First-principles data

Formula & Space group & Case & Method & Remark & Result & experiment \\
\hline
strontium subnitride (Sr2N) & R-3m, no. 166 & - & DFT (PBEsol) & without LO-TO splitting & highest Γ-point phonon frequency 359 1/cm & - \\
Rh3Pd & Pm-3m, no. 221 & - & DFT (PBEsol) & - & mass density 12.49 g/cm^3; average nearest-neighbor distance 2.693 Å; lattice parameter a 3.808 Å; mean separation ⟨d⟩ between palladium and its 12 closest neighbors 2.693 Å; mean separation ⟨d⟩ between rhodium and its 12 closest neighbors 2.693 Å & - \\
In4P3Sb & I-42m & - & PET-OMAD-S (machine-learned potential) & - & V/N 27.4 Å3/atom & - \\
defect chalcopyrite Al2HgS4 & - & - & DFT (r2SCAN) & - & V/N 22.9 Å3/atom & volume = 22.07 Å³/atom (diffraction) \\
ZnMgO2 & R3m, no. 160 & +0.75% (0001) biaxial strain & PBEsol on HSE06 bands + spin-orbit coupling & - & directionally averaged electron mobility at 300 K 206.9 cm2/V·s; mean electron mobility in the plane of strain at 300 K 208.8 cm2/V·s; electron mobility perpendicular to the strained plane at 300 K 203.0 cm2/V·s & - \\
2H-tin disulfide & - & (0001) plane strained biaxially by +1%, remaining dimensions unchanged & DFT (LDA) & - & wavenumber of the lowest-lying optical phonon at the Brillouin zone centre (negative if imaginary) 200.1 1/cm & - \\
zinc-blende CdTe & F-43m & - & SCAN & - & hole effective mass (harmonic mean over directions) 0.181 m₀ & hole mass = 0.72 m_e \\
rock salt yttrium monoselenide & Fm-3m, no. 225 & - & DFT (PBEsol) & - & V/N 23.0 Å3/atom & volume = 23.76 Å³/atom (diffraction) \\
zinc blende aluminum antimonide & - & under uniaxial strain of +2.25% in the [111] direction & PBE+D3(BJ) & doubtful & CBM effective mass 0.33 m₀ & unstrained AlSb (F-43m): electron mass = 0.29 m_e (conductivity, X minima) \\
rhombohedral germanium telluride & - & pressure: 1.5 GPa & PET-OMAD-S (machine-learned potential) & - & bulk modulus B_0 46 GPa & GeTe (R3m) at ambient pressure: bulk modulus = 49.9 GPa \\
zinc blende aluminum phosphide & F-43m, no. 216 & -4.5% (001) biaxial strain & DFT (PBEsol) & - & modulus of rigidity (Hill average) 42.90 GPa; VRH-averaged elastic modulus E 113.2 GPa; strain energy 35.92 meV atom⁻¹; avg. in-plane stress (+ = tension) -6.560 GPa; VRH Poisson's ratio 0.319 & - \\
OsO2 & P42/mnm & - & PET-OMAD-S (machine-learned potential) & without LO-TO splitting & highest Γ-point phonon frequency 730 1/cm & highest zone-centre phonon = 725 cm⁻¹ (single crystal, 295 K, Raman) \\
VTaCO & P-6m2 & - & DFT (PBEsol) & - & near-Fermi-level density of states (DOS, window half-width ≈ 0.2 eV) 0.662 states/eV per atom; avg. Fermi velocity v_F 3.129 10⁵ m/s & - \\
NiAs-type palladium monotelluride & - & under uniaxial strain of -1.2% in the [0001] direction & DFT (r2SCAN) & - & V/N 21.6 Å3/atom & unstrained PdTe (P63/mmc): volume = 21.17 Å³/atom (diffraction) \\
SiS2 & P41212 & - & DFT (PBEsol) & - & bulk modulus B_0 26 GPa & - \\
hcp La & P63/mmc & - & DFT (PBE) & - & bulk modulus B_0 28 GPa & La (dhcp, P63/mmc): bulk modulus = 24.3 GPa \\
lanthanum diiodide (LaI2) & Fm-3m, no. 225 & - & DFT (r2SCAN) & - & E_form -1.55 eV atom⁻¹ & - \\
HfTa3C4 & Pm-3m, no. 221 & in the unit cell of Ta3TiC4 & DFT (PBE) & doubtful & near-Fermi-level density of states (DOS, window half-width ≈ 0.2 eV) 0.274 states/eV per atom & - \\
MoNb3N4 & P-6m2, no. 187 & - & DFT (PBEsol) & without LO-TO splitting & highest Γ-point phonon frequency 660 1/cm & - \\
GaAl2BN4 & I-42m & +0.8% biaxial strain in the (100) plane & DFT (PBEsol) & - & calculated direct band gap 2.953 eV & - \\
Zn3MgNa4As4 & I-42m, no. 121 & - & DFT (PBEsol) & - & bulk modulus B_0 41 GPa & - \\
SnAg3 & Pm-3m, no. 221 & - & DFT (PBEsol) & - & near-Fermi-level density of states (DOS, window half-width ≈ 0.2 eV) 0.317 states/eV per atom; avg. Fermi velocity v_F 11.32 10⁵ m/s; modulus of rigidity (Hill average) 26.20 GPa; VRH-averaged elastic modulus E 72.31 GPa; elastic tensor component C11 125.1 GPa; elastic tensor component C12 88.17 GPa & SnAg3 (Pmmn): Young's modulus = 78.9 GPa (nanoindentation) \\
AlGaAs2 & P3m1, no. 156 & pressure: 8 GPa & WC & - & calculated VBM–CBM gap 1.05 eV & - \\
LaCa3 & Pm-3m, no. 221 & - & DFT (PBEsol) & - & highest Gamma-point phonon wavenumber of the calculated cell 168.9 1/cm; ΔE_mix vs. Fm-3m Ca and Fm-3m La 120.5 meV atom⁻¹ & - \\